* Sb2Si2O7 (Imm2): HSE magnetic moment 0.0 μB/atom
* Bi6MgBa2 (Fm-3m): r²SCAN+rVV10 density 8.50 g/cm³, cohesive energy 2.87 eV/atom, states at Fermi level 0.59 per eV per atom
* PtHfGe (Pnma): r²SCAN volume 17 Å³/atom
* wolframite InTaO4 (P2/c): HSE calculated band gap 5.3 eV
* cubic germanium(II) telluride (Fm-3m): r²SCAN+rVV10 shear modulus 48 GPa, Young's modulus 111 GPa [measured: GeTe (R3m): shear modulus 23.4 GPa (ultrasonic pulse-echo time of flight), Young's modulus 50.9 GPa (resonant ultrasound spectroscopy at room temperature)]
* Mn2NaRbO4 (P21): r²SCAN+U+rVV10 magnetic moment 0.0 μB/atom
* sphalerite zinc telluride: DD-r²SCANH with spin-orbit coupling excess of the least direct gap over the band gap by DD-r2SCANH 0.00 eV
* In7MgCaSr (Pmm2): r²SCAN formation energy -0.4 eV/atom
* Tl2C2O4 (P21/c): r²SCAN+rVV10 magnetic moment 0.0 μB/atom
* Hg2CuAsSe4 (Cm): HSE calculated least direct gap 1.69 eV, calculated band gap with spin-orbit coupling 1.43 eV
* NiCuF6 (R-3): r²SCAN+U density 4.37 g/cm³
* Al2YLuO6 (P21/m): G0W0 from r²SCAN, before the exciton calculated band gap by G0W0, before the exciton 8.69 eV